Formula  Symmetry  Case  Theory  Volume [Å³ per atom]  experiment
NaHCl2  #58  ε_[010] = +3%, uniaxial  HSE06 hybrid DFT  21.7  -
bismuth telluride Bi2Te3  #164  (0001) plane strained biaxially by -1%  r2SCAN+D3(BJ)  35.2  unstrained Bi2Te3 (R-3m): volume 33.87 Å³/atom (diffraction)
ZrIrGa5  P4/mmm  +2% biaxial strain in the (001) plane  r2SCAN meta-GGA  17.4  -
W2Re2S7Te  #6  -  DFT-LDA  17.5  -
C6H14P4O4Te2  #2  (001) plane strained biaxially by -2.4%  rVV10  13.3  -
Sn2Ge3SSe4  #160  (10-10) plane strained biaxially by +1.2%  r2SCAN meta-GGA  25.2  -
SiC2N4  #224  (001) plane strained biaxially by +2%  WC  21.6  -
As2SSe2  R-3m  at 8 GPa  CHGNet 0.3.0+D3(BJ) (machine-learned potential)  19.3  -
NiAu2Cu5 intermetallic  #47  -  GGA-PBEsol  12.8  -
lanthanum palladium platinum germanide LaPdPtGe2  #22  F222 configuration  r2SCAN meta-GGA  19.6  -
C16H22Br6F2P2Sn  #2  -  vdW-DF2  14.2  -
NbWMo6 intermetallic  #123  -  GGA-PBEsol  15.6  -
Ag9NTe3  #221  -  WC  20.5  -
RbK3I4  Cmmm  -  HSE06 hybrid DFT  47.2  -
C6H10Cl4N4Pt  #2  at 1.5 GPa  r2SCAN+D3(BJ)-ATM  11.4  C6H10Cl4N4Pt (P-1) at ambient pressure: volume 12.15 Å³/atom (293 K, diffraction)
Hf2BAs  #63  -  HSE06 hybrid DFT  16.2  -